DFT results

When AuSCl (P2<sub>1</sub>/c) is calculated with derived from perturbation theory for the dielectric response (r2SCAN), the largest minus intermediate principal index of refraction is 0.258. We ran DFT-HSE06 on CsAlGeS<sub>4</sub> (I-4) and found that its theoretical direct band gap is 4.37 eV. When YNiSi<sub>2</sub> (Cmcm) is calculated with DFT-r2SCAN, the width of the photon-energy range with indefinite permittivity is 0.00 eV, the chroma √(a*² + b*²) is 3, the L* is 75, the color coordinate a* is 0.00, the b* is 3 and the minimum plasma frequency over polarization directions is 3.95 eV. When LiZnGa (P6<sub>3</sub>/mmc) is calculated with DFT-r2SCAN, the theoretical VBM–CBM gap is 0.00 eV. We ran DFT-r2SCAN on Be<sub>3</sub>PdS<sub>4</sub> (P4<sub>2</sub>/mmc) and found that its theoretical VBM–CBM gap is 1.58 eV. We ran DFT-r2SCAN on CsPb(CO3)F (P-6m2) and found that its net spin moment is 0.00 Bohr magnetons per atom. When hexagonal Laves phase MoBe<sub>2</sub> is calculated with r2SCAN, for the best-conducting or the mean polarisation, the ħω_p of the lowest plasmon (most conductive polarisation or polarisation average) is 7.97 eV. We ran Boltzmann equation in r2SCAN on β-Li<sub>3</sub>PO<sub>4</sub> (Pmn2<sub>1</sub>) (temperature: 300) and found that its orientationally averaged κ<sub>lat</sub> at 300 K from r2SCAN is 16.46 W m⁻¹ K⁻¹, its smallest eigenvalue of the κ<sub>L</sub> tensor at 300 K (r2SCAN-BTE) is 12.61 W m⁻¹ K⁻¹, its κ<sub>ph</sub> anisotropy ratio (max/min, 300 K, r2SCAN-BTE) is 1.57, its mean phonon Γ/ω (r2SCAN, 300 K) is 1.1 % and its ratio of coherence conductivity κ<sub>c</sub> to total lattice thermal conductivity κ<sub>L</sub> at 300 K (BTE with the r2SCAN functional) is 3 %. When HfBeB (I4<sub>1</sub>md) is calculated with linear response in PBEsol, the dimensionless e-ph coupling constant is 0.45. We ran r2SCAN+rVV10 on Li2WO3(TeO3) (P31c) and found that its mean atomic volume is 12.1 Å^3/atom. When Li2WO3(TeO3) (P21/c) is measured, the volume is 12.21 Å³/atom (293 K, diffraction). We ran DFT-r2SCAN on ZnPd(CN)4 (P42/mcm) (remark: without LO-TO splitting) and found that its top zone-centre optical mode is 2287 cm⁻¹. When ScAu (Pm-3m) is calculated with DFT-r2SCAN, the calculated density is 10.37 g/cm³, the formation energy with respect to competing phases is -61 meV per atom, the E<sub>coh</sub> is 4.58 eV/atom and the total density of states (TDOS) at E<sub>F</sub> is 0.59 per eV per atom. We ran DFT-r2SCAN on SrMg2As2 (P-3m1) and found that its electron effective mass for density of states calculations is 1.41 m₀, its lightest principal electron mass is 0.28 m₀, its effective electron mass m<sub>n</sub>* in the direction of largest mass is 1.88 m₀, its interband spacing to the next-higher band at the electron band edge is 2.21 eV, its density of states effective mass of holes m<sub>dh</sub> is 1.55 m₀ and its smallest principal effective mass of holes is 0.62 m₀. We ran DFT-r2SCAN on Sr<sub>2</sub>LuIn<sub>3</sub>O<sub>8</sub> (Pmn2<sub>1</sub>) and found that its electron effective mass for density of states calculations is 0.32 m₀, its lightest principal electron mass is 0.31 m₀, its effective electron mass m<sub>n</sub>* in the direction of largest mass is 0.36 m₀, its interband spacing to the next-higher band at the electron band edge is 1.55 eV, its density of states effective mass of holes m<sub>dh</sub> is 9.75 m₀ and its smallest principal effective mass of holes is 3.37 m₀. When HfTa8 (I4/mmm) is calculated with DFT-r2SCAN, the calculated density is 16.25 g/cm³, the E<sub>coh</sub> is 7.73 eV/atom and the total density of states (TDOS) at E<sub>F</sub> is 1.50 per eV per atom. We ran r2SCAN with spin-orbit coupling on chalcopyrite InGaP<sub>2</sub> and found that its split-off energy Δ<sub>0</sub> at the VBM in r²SCAN is 0.091 eV, its r2SCAN spin splitting at the valence band maximum is 0.000 meV, its r2SCAN Rashba coefficient α<sub>R</sub> at the valence band maximum is 0.03 eV Å, its spin splitting at the bottom of the conduction band with the r2SCAN meta-GGA is 0.000 meV and its Rashba parameter at the conduction band minimum (r2SCAN) is 0.00 eV Å.